DFT results

Experimentally, ZnIn2Se4 (I-4) has a band gap of 1.82 eV (defect chalcopyrite, 298 K). Calculations on defect chalcopyrite zinc indium selenide with LDA yield a calculated VBM–CBM gap of 0.85 eV.
Experiment gives AlPO4 (phase not stated) an optical gap of 8.1 eV. With PBEsol, we obtain for aluminium phosphate (space group I$\bar{4}$) a calculated VBM–CBM gap of 5.74 eV.
Experimentally, Sr2TiO4 (I4/mmm) has a band gap of 3.33 eV (Ruddlesden-Popper n=1 layered perovskite, tetragonal, powder, UV-Vis diffuse reflectance). With GW (G₀W₀@PBE), we obtain for Ruddlesden-Popper strontium orthotitanate (space group I4/mmm) a calculated VBM–CBM gap of 3.86 eV.
Calculations on TiSiC$_2$ (space group R3m) with GW (G₀W₀@PBE) yield a calculated VBM–CBM gap of 1.74 eV.
With HSE06, we obtain for Hg4SeS3 (space group P-43m) a calculated VBM–CBM gap of 0.26 eV.
Measurements on ZnSe (F-43m) find a band gap of 2.8 eV (0 K). With HSEsol, we obtain for zinc-blende ZnSe a calculated VBM–CBM gap of 2.36 eV.
With HSE06@PBE, we obtain for antifluorite potassium selenide a calculated VBM–CBM gap of 3.05 eV.
Calculations on K$_4$I$_3$Cl (space group Pm$\bar{3}$m) with PBE yield a calculated VBM–CBM gap of 4.03 eV.
As measured, BN (hexagonal (hBN), P63/mmc) at ambient pressure has an optical gap of 5.9 eV (electron energy loss spectroscopy). With HSE06@PBE, we obtain for boron nitride (space group Fmm2) (at 4 GPa) a calculated VBM–CBM gap of 4.13 eV.
With HSE06@PBE, we obtain for CaCN2 (space group R-3m) a calculated VBM–CBM gap of 4.80 eV.
Experiment gives unstrained CaS (Fm-3m) a band gap of 4.4 eV (indirect). With PBE+D3(BJ), we obtain for rock-salt calcium sulphide (space group Fm$\bar{3}$m) (+1.6% biaxial strain in the (001) plane) a calculated VBM–CBM gap of 2.36 eV.
With HSE06, we obtain for AlBAs2 (space group R3m) (+0.8% biaxial strain in the (0001) plane) a calculated VBM–CBM gap of 1.21 eV.
Calculations on HfSiC$_2$ (space group R3m) with GW (G₀W₀@PBE) yield a calculated VBM–CBM gap of 1.62 eV.
As measured, unstrained AlAs (cubic, F-43m) has a band gap of 2.16 eV (indirect). With GW (G₀W₀@PBE), we obtain for zinc-blende AlAs (space group F-43m) (-0.5% uniaxial strain along [111]) a calculated VBM–CBM gap of 1.98 eV.
With HSE06@PBE, we obtain for antifluorite disodium oxide a calculated VBM–CBM gap of 3.54 eV.
With r2SCAN, we obtain for CSi$_7$ (space group P3m1) a calculated VBM–CBM gap of 0.00 eV.
In the lab, KBr (Fm-3m) at ambient pressure shows a band gap of 7.4 eV. With HSE06@PBE, we obtain for rock-salt potassium bromide (at 3 GPa) a calculated VBM–CBM gap of 6.01 eV.
With HSE06@PBE, we obtain for gahnite (zinc aluminate) a calculated VBM–CBM gap of 5.95 eV.
Measurements on unstrained CdS (sphalerite, F-43m) find a band gap of 2.42 eV (298 K). With GW (G₀W₀@PBE), we obtain for zinc-blende CdS (space group F-43m) (-3.6% biaxial strain in the (001) plane) a calculated VBM–CBM gap of 1.86 eV.
In experiments on TiAl (phase not stated), the band gap is 0 eV (metallic, no gap). Calculations on γ-TiAl (space group P4/mmm) (1 + 1 superlattice) with AM05 yield a calculated VBM–CBM gap of 0.00 eV.
Calculations on Rb$_4$I$_3$Cl (space group Pm$\bar{3}$m) with PBEsol0 yield a calculated VBM–CBM gap of 5.71 eV.
With HSEsol, we obtain for half-Heusler YNiSb (+3% uniaxial strain along [001], other dimensions held) a calculated VBM–CBM gap of 0.38 eV.
In experiments on In0.5Ga0.5N (alloy, wurtzite, P63mc), the band gap is 1.75 eV (film, 295 K, optical absorption). Calculations on InGaN$_2$ (space group P$\bar{4}$m2) (+2% biaxial strain in the (110) plane, other dimensions held) with HSE06@PBE yield a calculated VBM–CBM gap of 1.07 eV.
With HSE06+D3(BJ), we obtain for cubic strontium fluoride (space group Fm$\bar{3}$m) (at 10 GPa) a calculated VBM–CBM gap of 9.81 eV.